Computed values

## BaPdZn (P63/mmc)
r2SCAN results
bulk modulus: 48 GPa

## B2 CuZn
r2SCAN results
mean atomic volume: 12.4 Å3/atom
measured: volume 12.77 Å³/atom (diffraction)

## NiAs-type TiS
PBEsol results
bulk modulus: 155 GPa

## titanium molybdenum sulfide TiMo7S16 (Cm, no. 8)
HSE06 results
calculated band gap: 0.05 eV